r2SCAN meta-GGA run on BaTaO₃ (Pm-3m) finished: DOS within ~0.2 eV of E_F = 0.235 states/eV per atom
DFT (PBEsol) run on La₂FeTiS₆ (Fm-3m) finished: V/N = 18.7 Å³/atom
DFT (PBEsol) run on ordered Ge₀.₅Si₀.₅O₂ (P2₁) finished: ΔH_f = -2.28 eV per atom
r2SCAN meta-GGA run on Ag₃CuIn₈ (C222), -4.5% (001) biaxial strain, out-of-plane dimension fixed (remark: doubtful) finished: DOS within ~0.4 eV of E_F = 0.278 states/eV per atom, E_strained − E_unstrained = 54.97 meV per atom
rigid-ion Morse (force field) run on fluorite-type SiO₂ finished: energy relative to the P1 phase = 1001 meV per atom
DFT (PBE) run on LaScAl₂O₆ (P4/mmm), P = 10 GPa finished: lattice parameter along the a axis = 3.684 Å, unit-cell parameter c = 7.351 Å, volumetric mass density = 5.556 g cm⁻³, mean nearest-neighbour (NN) spacing = 1.975 Å, distance from oxygen to the closest atom in its first coordination shell = 1.780 Å, longest O–X distance (X = first-shell neighbor) = 1.895 Å
r2SCAN meta-GGA run on Cd3B2Sn3C2 (P-6m2), +1.6% biaxial strain in the (0001) plane (remark: doubtful) finished: DOS within ~0.2 eV of E_F = 0.203 states/eV per atom
PBEsol+D3(BJ) run on CsAgO (I4/mmm), starting from the I-4m2 structure (remark: doubtful: it includes the strain energy of another functional's geometry) finished: ΔH_f = -0.79 eV per atom
DFT (PBE) run on Ti₂IrPtSi₄ (Pm) finished: lattice parameter along the a axis = 4.677 Å, lattice parameter b = 3.849 Å, unit-cell parameter c = 6.506 Å, volumetric mass density = 8.443 g cm⁻³, mean nearest-neighbour (NN) spacing = 2.410 Å, β (conventional cell) = 91.15 degrees
r2SCAN meta-GGA run on Na₃Cr₃VO₈ (C2/m) finished: largest local spin magnetic moment μ_spin = 2.860 μB
TASK run on InGaAlP₃ (P3m1) finished: directional harmonic mean hole mass ⟨1/m_h*⟩⁻¹ = 0.307 m_e
DFT-LDA run on MgSnO₂ (P4mm) finished: V/N = 16.9 Å³/atom
DFT (PBEsol) run on Sc2Pd3Al3 (P-4m2), +1.5% biaxial strain in the (001) plane finished: V/N = 16.3 Å³/atom
DFT (PBEsol) run on PtFe (C2/m) finished: magnetic moment per atom = 1.59 Bohr magnetons per atom [lab value: PtFe (P4/mmm): saturation moment per atom = 1.7 μB (magnetization)]
PET-OMat-S+D3(BJ) (machine-learned potential) run on TiSi₂O₆ (C222), uniaxially strained by +1% along [100] finished: V/N = 15.9 Å³/atom
PBE0@PBE run on ordered MoSe₀.₅Te₁.₅ (P-6m2) finished: calculated bandgap energy = 1.41 eV